Calculated properties

r2SCAN+rVV10 predicts that K₂B₃C₂N (C2) has a magnetic moment of 0.00 Bohr magnetons per atom. r²SCAN gives Ga₂₇AsN₂₆ (I4̄m2) an E_f of -0.59 eV atom⁻¹. r²SCAN gives the (112̄0) facet of Li₃Ga₅N₆ (R3m) a surface formation energy of 1.82 J m⁻². r²SCAN gives K₃AgHgSb₂ (Pc) an atomic volume of 39.6 Å3/atom. optB86b-vdW predicts that NaLi₅MgTe₄ (Pmmn) has a magnetic moment of 0.00 Bohr magnetons per atom. r2SCAN+rVV10 gives CsRbAg (R3m) (remark: the magnetic order is undecided) a magnetic moment of 0.15 Bohr magnetons per atom. When AgCuSe (Pmmn) is measured, the volume is 17.57 Å³/atom (diffraction). r²SCAN gives AgCuSe (Cmcm) an atomic volume of 20.0 Å3/atom. r²SCAN predicts that LaSc₃Se₆ (P2₁/m) has an E_f of -2.04 eV atom⁻¹. r²SCAN predicts that the (201) facet of Sr₈Sn₇AsO₂₄ (P1) has a surface formation energy of 1.30 J m⁻². r²SCAN predicts that PdAsTe (P2₁3) has a magnetic moment of 0.00 Bohr magnetons per atom. r²SCAN gives the (001) facet of post-spinel NaCrTiO₄ an ionization potential (IP) of 4.83 eV. r2SCAN+rVV10 predicts that Y₂Sn₂Se₅ (P3̄m1) has a rigidity modulus of 18 GPa and an elastic modulus of 47 GPa. HSE gives NaGdO₂ (I4₁/amd) a calculated electronic band gap of 5.42 eV. r²SCAN gives the (001) facet of BaPd₄Al₂Si₂ (P4/mmm) a surface formation energy of 1.02 J m⁻². GGA-PBEsol predicts that the (110) facet of NiRhAl₂ (Fm3̄m) (spin-unpolarized) has a surface formation energy of 1.73 J m⁻². a learned potential, on slabs that it relaxed and DFT didn't gives Rb₂Mo₃O₁₀ (Pnma) a weighted surface energy ⟨γ⟩ from the Wulff construction (slabs optimised with an ML potential, not with DFT) of 0.32 J m⁻², a surface area share of the dominant form in the equilibrium morphology (slabs relaxed by ML potential, not DFT) of 59 %, a flatness of the Wulff polyhedron based on surface slabs relaxed only with a machine-learned force field of 1.26, an elongation of the equilibrium crystal shape from slabs relaxed with a machine-learned potential rather than DFT of 1.7 and a sphericity Ψ of the Wulff construction from slabs optimized with a machine-learned interatomic potential and not with DFT of 0.86. r2SCAN+rVV10 predicts that the (010) surface of Nb6I13F (Aea2) has a surface formation energy of 0.13 J m⁻². HSE gives Hf₂TaO₅N (P1̄) a calculated electronic band gap of 4.14 eV. r²SCAN predicts that NaNiVO₄ (Imma) has a calculated density of 4.37 g/cc, an energy above the convex hull of competing phases of 24 meV per atom and an E_coh of 5.21 eV atom⁻¹. r²SCAN predicts that LaYZr₂S₆ (P2₁/m) has a magnetic moment of 0.00 Bohr magnetons per atom. r²SCAN predicts that Ba10CuB5N12 (C2/m) has a calculated density of 4.94 g/cc, an energy above the convex hull of competing phases of 25 meV per atom and an E_coh of 5.09 eV atom⁻¹. HSE gives Ba₂LuInTe₅ (Cmc2₁) a calculated electronic band gap of 1.43 eV. optB86b-vdW predicts that BiO(NO₃) (Ibca) has a magnetic moment of 0.00 Bohr magnetons per atom. r²SCAN predicts that the (101) facet of Bi₁₂RhTa₂ReO₂₈ (P1) (remark: may be polar) has a surface formation energy of 0.66 J m⁻².